Computed values

| formula | symmetry | functional | V/N [Å³/atom] | lab value |
|---|---|---|---|---|
| SrRu₂O₄ | I4₁/amd, no. 141 | r2SCAN | 12.3 | - |
| Hf₂₅Te₅₂ | R3̄, no. 148 | rev-vdW-DF2 | 30.8 | - |
| ordered Ga₀.₅Al₀.₅V₂O₄ | I4̄m2, no. 119 | r²SCAN+U | 10.3 | - |
| Sr₆Ge | P2₁/m, no. 11 | r2SCAN | 47.0 | - |
| Ni2Al2O5 | P21/m | r²SCAN+U | 9.3 | - |
| BaZnTi₂N₄ | R3, no. 146 | r2SCAN | 16.7 | - |
| BaSn₂ | P3̄m1, no. 164 | PBEsol | 34.4 | volume = 34.65 Å³/atom (293 K, diffraction) |
| Ta₂S₅ | Pm, no. 6 | r²SCAN+rVV10 | 19.6 | - |